First-principles data

At the r2SCAN level, tetragonal TaPd2Pt [I-4m2, tetragonal] shows a ρλ along the worst axis of 16.1 ×10⁻¹⁶ Ω m². At the r2SCAN level, tetragonal Ba2ZnIn [P4/mmm, tetragonal] shows a NN Ba–In separation of 3.63 Å and a NN Ba–Zn separation of 3.63 Å. At the r2SCAN level, orthorhombic HfTi2NiRh2Al3 [Amm2, orthorhombic] shows an interband imaginary permittivity ε″ at 0.5 eV of 29, an interband imaginary permittivity ε″ at 0.75 eV of 35, an interband imaginary permittivity ε″ at 1 eV of 62, an interband imaginary permittivity ε″ at 1.25 eV of 42, an interband imaginary permittivity ε″ at 1.5 eV of 34 and an interband imaginary permittivity ε″ at 2 eV of 25. According to r2SCAN, monoclinic SrCoZn11 [C2/m, monoclinic] has a number of 3d electrons per cobalt atom in filled states of 8.0, an occupied Co 3d band centre relative to EF of -2.11 eV, a number of 3d electrons per zinc atom in filled states of 10 and an occupied Zn 3d band centre relative to EF of -7.64 eV. At the r²SCAN+rVV10 level, K2LiZnBr5 [Cmc21] shows an electron DOS effective mass of 0.47 m₀, a NC (300 K) of 8e+18 per cm³, an energy separation between the two lowest conduction bands of 0.59 eV, an effective mass of holes of 2.2 m₀, a hole DOS mass mdh of 4.5 m₀ and an effective DOS Nv (T = 300 K) of 2.4e+20 per cm³. At the r2SCAN level, tetragonal ZrZn2Ga [P4/mmm, tetragonal] shows a number of 4p electrons per gallium atom in filled states of 2.8 and an occupied Ga 4p band centre relative to EF of -2.99 eV. According to r²SCAN+rVV10 shifted to the HSE06 gap, trigonal KPbInBr6 [P-31c, trigonal] has a long-wavelength refractive index of 1.92, an electronic dielectric constant of 3.68, a 589 nm refractive index of 1.98, a Δn (long-wavelength limit) of 0.047, a 589 nm birefringence of 0.053 and an Abbe no. of 20. According to r²SCAN+rVV10, monoclinic Fr3BAs2 [C2/c, monoclinic] has a cell volume per atom of 40.3 Å³ per atom. At the r²SCAN+rVV10 shifted to the HSE06 gap level, monoclinic HgNbBr6 [C2/m, monoclinic] shows a refractive index for 589 nm light polarised parallel to the b-axis of 2.33, a refractive index at 589 nm at 34° to the c axis of 2.65 and an index of refraction at 54° to the a-axis for a wavelength of 589 nm of 7.24. At the r2SCAN level, orthorhombic Mg2Cu5Zn5 [Pmmm, orthorhombic] shows a number of 3d electrons per copper atom in filled states of 9.8, an occupied Cu 3d band centre relative to EF of -3.27 eV, a number of 3d electrons per zinc atom in filled states of 10 and an occupied Zn 3d band centre relative to EF of -7.71 eV. According to r2SCAN, tetragonal polonium(IV) fluoride (PoF4) [I41/amd, tetragonal] has an electron DOS effective mass of 3.5 m₀, a NC (300 K) of 1.7e+20 per cm³, an energy separation between the two lowest conduction bands of 1.08 eV, an effective mass of holes of 3.0 m₀, a hole DOS mass mdh of 7.2 m₀ and an effective DOS Nv (T = 300 K) of 4.9e+20 per cm³. At the r2SCAN level, YAsS [Pnma] shows a total solar absorptance of an opaque surface of 55 %, a daylight transmittance of a 10 nm film of 37 %, a spectral width of the hyperbolic regime of 0.00 eV and an interband ε2 averaged over 800–2500 nm of 20. According to r2SCAN, orthorhombic CaYCu3 [Cmcm, orthorhombic] has a R(450 nm) of 49 %, a R(550 nm) of 66 %, a R(633 nm) of 73 % and a R(650 nm) of 73 %. At the r²SCAN+rVV10 level, PN4H8Cl [Pbcn] shows a cell volume per atom of 9.8 Å³ per atom. Experimentally, PN4H8Cl (Pbcn) has a volume of 10.32 Å³/atom (diffraction). At the r²SCAN+rVV10 level, CsKSn2O3 [R-3m] shows an average Bader volume per Cs atom of 34.3 Å3, an average Bader volume per K atom of 21.9 Å3, an average Bader volume per Sn atom of 29.5 Å3 and an average Bader volume per O atom of 16.6 Å3. According to r2SCAN, hexagonal Zr3Rh2Ga4 [P-6, hexagonal] has an EFG Vzz (Zr) of -2.30 ×10²¹ V/m², a η of the EFG at Zr of 0.56, a Zr quadrupolar coupling constant CQ (absolute value) of 9.78 MHz and a highest Zr NQR frequency of 2.78 MHz.